Computed values

Ag2CdSiSe4 (space group I-42m), ε_[001] = -0.5%, uniaxial | SevenNet-l3i5+D3(BJ) (machine-learned potential) | volume 25.3 Å³/atom
Hf6PtAl2 (space group P-62m), -3% (11-20) biaxial strain | DFT-HSE06 | volume 19.6 Å³/atom
SbSeI (space group P63mc) | SCAN+rVV10 | volume 33.0 Å³/atom [experiment: SbSeI (Pnma): volume = 31.15 Å³/atom (diffraction)]
MgY2Ag (space group Fm-3m) | DFT (LDA) | volume 23.6 Å³/atom
MgSc2Sn (space group P4/mmm) | revTPSS | volume 21.8 Å³/atom
Fe2CoPtNi2 (space group P4mm) | HISS (remark: doubtful: the cell isn't fully relaxed) | volume 12.5 Å³/atom
AuBiTe2 (space group R-3m) | rev-vdW-DF2 | volume 29.4 Å³/atom
Cu2Ga2Se3S (space group C2) | AM05+U | volume 20.8 Å³/atom